DFT results

| Formula | Space group | Case | Method | Remark | Result | lab value |
|---|---|---|---|---|---|---|
| tetragonal BeCd₃S₄ | #121 | -1% axial strain in the [110] direction | DFT-PBEsol | - | electron effective mass m* 0.17 m0 | - |
| triclinic C₁₀H₁₂Sb₂O₄ | #2 | - | TASK | - | theoretical band-gap energy 4.59 eV | - |
| rhombohedral Y₄SeS₂ | #166 | - | DFT-r2SCAN | - | electronic density of states near the Fermi level (within about 0.2 eV) 0.486 states/eV per atom; G_VRH 40.53 GPa; Young's modulus (Voigt–Reuss–Hill average) 103.4 GPa; second-order elastic constant C11 138.2 GPa; second-order elastic constant C12 30.66 GPa; second-order elastic constant C13 56.36 GPa | - |
| Pt2Ni | P-3m1 | - | WC | - | mean atomic volume 13.8 Å³ per atom | - |
| monoclinic ordered MgS₀.₄Se₀.₂Te₀.₄ | #12 | - | DFT-r2SCAN | - | theoretical band-gap energy 1.22 eV | - |
| Na3Sr3Sb2Bi | P-62m | - | DFT-PBEsol | - | bulk modulus 30 GPa | - |
| Ti3Ru3Si2Ge | P-6 | - | DFT-r2SCAN | - | electronic density of states near the Fermi level (within about 0.2 eV) 0.588 states/eV per atom | - |
| tetragonal Fe₃Pt | #123 | - | DFT-HSE06 | doubtful: it includes the strain energy of another functional's geometry | E − E(P2/m) 0.82 meV per atom | - |
| AuIn | P21/m | - | DFT (LDA) | - | electronic density of states near the Fermi level (within about 0.2 eV) 0.281 states/eV per atom; Fermi-surface average of vF 11.34 10⁵ m/s | - |
| tetragonal Sc₅GaP₆ | #123 | - | PET-OMAD-S (machine-learned potential) | - | G_VRH 46.76 GPa; Young's modulus (Voigt–Reuss–Hill average) 120.5 GPa; second-order elastic constant C11 172.2 GPa; second-order elastic constant C12 91.07 GPa; second-order elastic constant C13 35.73 GPa; second-order elastic constant C33 189.6 GPa | - |
| L10 CoPt | - | - | DFT-PBEsol | doubtful | magneto-crystalline anisotropy energy per atom (positive values indicate an easy axis) 0.678 meV per atom; volumetric magnetocrystalline anisotropy Kmc (positive for easy axis, negative for easy plane) 8.409 MJ/m³; atomic orbital magnetic moment (most magnetic element) 0.089 μB | magnetic anisotropy constant = 4.9 MJ/m³ |
| tetragonal WSbBi | #139 | - | DFT (LDA) | doubtful: it includes the strain energy of another functional's geometry | formation energy from the elements 0.24 eV/atom | - |